Computed values

- nickel ruthenium silicide NiRu7Si12 (space group C222): mTASK density of states N(E) averaged over approximately EF ± 0.4 eV 0.289 states/eV per atom
- manganese cobalt germanide Mn2CoGe (space group F-43m): r2SCAN meta-GGA net spin moment 2.24 Bohr magnetons per atom; vs measured: saturation moment per atom 0.7475 μB (polycrystal, 5 K, SQUID)
- Ir2BiO6 (space group P-31m): DFT-LDA (remark: not the ground state) density of states N(E) averaged over approximately EF ± 0.4 eV 0.669 states/eV per atom, spin polarization near EF -10.26 %, maximum atom-resolved spin moment 0.540 Bohr magnetons
- aluminum (Al) (space group I4/mmm), (110) surface plane, 22.0 Å film: AM05 (remark: doubtful) density of states N(E) averaged over approximately EF ± 0.2 eV 0.480 states/eV per atom